First-principles data

formula & space group & case & lab value & functional & remark & result \\
\hline
Sc3BO6 & Pnma & - & - & HSE06 & - & calculated E_g 6.10 eV \\
tetragonal VSb2 & I4/mcm & - & volume = 20.18 Å³/atom (293 K, diffraction) & PBEsol & - & volume 19.5 Å^3/atom \\
tetragonal MoFe4Sb4 & I4/m & - & - & r2SCAN, with faces that a learned potential relaxed and DFT didn't & - & nanoparticle formation energy ΔE_f at a size of 5 nm, using slab models relaxed only with a machine-learned interatomic potential 0.235 eV per atom \\
tetragonal Ta14O17 & I4/mmm & - & - & r2SCAN & - & weighted surface energy γ̄ (Wulff shape) 0.84 J/m2; Wulff area ratio A_{hkl}/A_total for the dominant form 65 %; equilibrium crystal shape (ECS) flatness 3.59; degree of elongation of the equilibrium particle shape 1; Wulff shape sphericity Ψ 0.69; energy of formation of a 5 nm nanocrystal -2.188 eV per atom \\
hexagonal Ac2CoSi & P6_3/mmc & - & - & r2SCAN+rVV10 & - & volumetric mass density 7.66 g/cm3; energy above the convex hull of competing phases 71 meV atom⁻¹; cohesive energy per atom 4.71 eV per atom; DOS at E_F 0.63 per eV per atom \\
tetragonal Ba3VO5 & P4/mmm & - & - & r2SCAN & - & magnetic moment per atom 0.00 μB per atom \\
cubic Cu2CdSn3S8 & P4_332 & no spin & - & r2SCAN+rVV10 & - & calculated minimum vertical gap between the valence and conduction bands 1.14 eV \\
CsSrI3 & Cmcm & (001) surface & - & r2SCAN & - & E_surf 0.19 J/m2 \\
orthorhombic NdScNi & Pnma & (1 0 1) surface plane, no spin & - & r2SCAN+rVV10 & - & E_surf 1.24 J/m2 \\
tetragonal MoO3 & I-42d & - & MoO3 (orthorhombic, Pnma): density = 4.71 g/cm³; MoO3 (rhombic, Pnma): cohesive energy = 5.5367 eV per atom (0 K) & r2SCAN & - & volumetric mass density 3.53 g/cm3; energy above the convex hull of competing phases 25 meV atom⁻¹; cohesive energy per atom 5.58 eV per atom \\
CsBaF3 & Pnma & - & - & r2SCAN & - & volumetric mass density 4.41 g/cm3; energy above the convex hull of competing phases 56 meV atom⁻¹; cohesive energy per atom 4.67 eV per atom \\
monoclinic PdTi7Si16O48 & P2 & - & - & r2SCANh & - & calculated band gap in the presence of spin-orbit coupling 3.20 eV; volumetric mass density 3.33 g/cm3; energy above the convex hull of competing phases 41 meV atom⁻¹ \\
A15 V3Pt & Pm-3n & - & - & r2SCAN & - & formation energy -0.49 eV per atom \\
tetragonal Ag2ZrO4 & I4_1/a & - & - & r2SCAN & - & maximum magnetic moment on an individual atom 0.36 Bohr magnetons; volume magnetization μ_0M 0.00 T; lowest energy among non-FM spin configurations, referenced to FM -12 meV per magnetic atom \\
monoclinic Ga2B2O5 & C2/c & - & - & HSE06 & - & magnetic moment per atom 0.00 μB per atom \\
triclinic Ga24NbB7N32 & P1 & - & - & r2SCAN & - & r2SCAN electronic dielectric constant 5.83 \\
rhombohedral Cs2Ba4Ag2Au21 & R-3m & - & - & r2SCAN+rVV10 & - & formation energy -0.38 eV per atom \\
orthorhombic Er4Mg3Si2 & Cmmm & interstitial N & - & r2SCAN & 4f moments left out & single-atom nitrogen binding energy in the host 3.14 eV; ΔV on adding one N atom -1.1 Å3; change in total magnetization of the cell upon insertion of one N atom 0.00 Bohr magnetons \\
monoclinic Sr10As2S7 & P2_1/c & - & - & r2SCAN & - & volume 29.4 Å^3/atom \\
tetragonal NaPaO3 & P4/nmm & - & - & r2SCAN+rVV10 & - & magnetic moment per atom 0.00 μB per atom \\
Ba2ZnN2 & I4/mmm & (110) surface & - & r2SCAN & - & ionization potential (IP) 2.68 eV \\
triclinic Na18PtV5Cl36 & P-1 & - & - & HSE06 & the magnetic order is undecided & maximum magnetic moment on an individual atom 1.75 Bohr magnetons; volume magnetization μ_0M 0.08 T \\
tetragonal Zr2Ni2Sn & P4/mbm & (1 1 1) surface plane, no spin & - & r2SCAN & - & vacuum work function 3.87 eV \\
rhombohedral ZrNb3C4 & R-3m & isolated Cu solute atom & - & r2SCAN & - & Cu solution enthalpy 2.29 eV; enthalpy of dissolution per Cu atom at saturation 2.29 eV; relaxation volume of the Cu solute 8.9 Å3; heat of solution at saturation minus that from the element 0.00 eV \\